| Compound | Space group | Case | lab value | Method | Remark | Result |
|---|---|---|---|---|---|---|
| monoclinic strontium pyroniobate (Sr2Nb2O7) | C2/m, #12 | - | Sr2Nb2O7 (layered perovskite, Cmc21): band gap 3.9 eV | HSE06 hybrid DFT | - | computed lowest direct bandgap 5.874 eV |
| orthorhombic Ba2HgSbBi(100) slab | Cmc21, #36 | 9.8 Å slab | - | r2SCAN meta-GGA | - | computed lowest direct bandgap 1.024 eV |
| monoclinic Ca2WO5(001) slab | C2, #5 | 10.7 Å slab | - | r2SCAN meta-GGA | - | computed lowest direct bandgap 4.074 eV |
| ZnTiO3 | Cmc21 | (110) surface, 11.8 Å film | bulk ZnTiO3 (R-3): band gap 3.1 eV | DFT-LDA | - | computed lowest direct bandgap 2.796 eV |
| trigonal Pb2CdSTe2(11-20) slab | P-3m1, #164 | 4.3 Å slab | - | HSE06 hybrid DFT | - | computed lowest direct bandgap 1.987 eV |
| rhombohedral ThOHCl | R-3m, #166 | freestanding sheet, 3 ML | - | r2SCAN+D3(BJ) | - | computed lowest direct bandgap 4.480 eV |
| ZrBrCl | P21/m | sheet, 1 layer | - | DFT-LDA | - | computed lowest direct bandgap 0.522 eV |
| tetragonal Ga4NPAs2(100) slab | I-42m, #121 | 10.6 Å slab | - | HISS | - | computed lowest direct bandgap 1.011 eV |
| monoclinic RbTlCdSe2(010) slab | C2/m, #12 | 8.8 Å slab | - | HISS | - | computed lowest direct bandgap 2.759 eV |
| monoclinic ScSb3Se4Te2 | Pm, #6 | freestanding sheet, 2 ML | - | MVS | - | computed lowest direct bandgap 0.494 eV |
| BiAsSe | Pnma | (110) surface, 7.0 Å film | - | HSE06 hybrid DFT | - | computed lowest direct bandgap 0.737 eV |
| orthorhombic ordered InP0.5As0.5 | Pmc21, #26 | - | - | HSE06 hybrid DFT | - | computed lowest direct bandgap 0.971 eV |
| AgPS | Pnma | (100) surface, 17.7 Å film | - | HISS | - | computed lowest direct bandgap 1.462 eV |
| InSb3S6 | P21/m | sheet, 2 layers | - | HISS+SOC | doubtful: the cells may differ in a second way, such as a distortion that only some of them made, so their differences needn't come from the stated change | computed lowest direct bandgap 1.937 eV |
| Rb2ZrBr6 | - | film with its surfaces parallel to the (111) planes, approximately 12 Å thick, indexed in the unit cell of the ordered structure | - | r2SCAN meta-GGA | - | computed lowest direct bandgap 3.194 eV |
| orthorhombic CaSn2Te3(100) slab | Immm, #71 | 11.2 Å slab | - | HSE06 hybrid DFT | - | computed lowest direct bandgap 0.730 eV |
| tetragonal thallium monosulfide(100) slab | I4/mcm, #140 | 7.7 Å slab | bulk TlS (α-NaFeO2 type, R-3m): optical gap 1.0 eV (normal conditions, approximate, optical absorption) | DFT-LDA | - | computed lowest direct bandgap 1.326 eV |
| orthorhombic SrGeOSe2(100) slab | P212121, #19 | 7.0 Å slab | bulk SrGeOSe2 (orthorhombic, P212121): band gap 3.16 eV | HSE06 hybrid DFT | - | computed lowest direct bandgap 3.363 eV |
| GaAlN2 | Pca21 | (100) surface, 10.9 Å film | - | DFT-LDA | - | computed lowest direct bandgap 2.264 eV |
| monoclinic tellurium disulfide (TeS2) | C2, #5 | freestanding sheet, 4 ML | - | HSE06+D3 | - | computed lowest direct bandgap 2.632 eV; directional harmonic mean hole mass ⟨1/mh*⟩⁻¹ 0.947 m₀ |
| Ga2S3 | Cm | (010) surface, 5.5 Å film | bulk Ga2S3 (Cc): band gap 2.8 eV | HSE06 hybrid DFT | - | computed lowest direct bandgap 2.321 eV |
| hexagonal SrZnOTe(11-20) slab | P63mc, #186 | 6.2 Å slab | - | HSE06 hybrid DFT | - | computed lowest direct bandgap 3.249 eV |
| InSbO3 | R-3 | sheet, 2 layers | - | HSEsol | - | computed lowest direct bandgap 4.249 eV |
| MgIn2Po4 | I-42m | (101) surface, 5.7 Å film | - | HSE06 hybrid DFT | - | computed lowest direct bandgap 1.942 eV |
| BaMgBiH | P4/nmm | (100) surface, 7.1 Å film | - | HSE06 hybrid DFT | - | computed lowest direct bandgap 1.342 eV |
| monoclinic AgGaOS(110) slab | P21/c, #14 | 9.2 Å slab | - | HLE16 | - | computed lowest direct bandgap 2.626 eV |
| monoclinic cadmium diarsenide (CdAs2) | P21/c, #14 | (010) surface plane, 8.0 Å slab | - | HSE06 hybrid DFT | - | computed lowest direct bandgap 0.847 eV |
| monoclinic NaAsS2(001) slab | C2/c, #15 | 5.5 Å slab | bulk NaAsS2 (P21/c): band gap 2.23 eV | r2SCAN meta-GGA | - | computed lowest direct bandgap 1.458 eV |
| CuSbS2 | C2/c | (110) surface, 9.8 Å film | bulk CuSbS2 (Pnma): smallest direct gap 1.6 eV (300 K, optical absorption) | HSE06 hybrid DFT | - | computed lowest direct bandgap 0.967 eV |
| Ba2MgH6 | Fm-3m | (111) surface, 18.4 Å film | - | rev-vdW-DF2 | - | computed lowest direct bandgap 2.651 eV |
| monoclinic RbAgS3(001) slab | C2/c, #15 | 7.0 Å slab | - | HSE06 hybrid DFT | - | computed lowest direct bandgap 2.779 eV |
| monoclinic Ge2Bi2Se5(010) slab | Cm, #8 | 11.5 Å slab | - | HSE06 hybrid DFT | - | computed lowest direct bandgap 1.475 eV |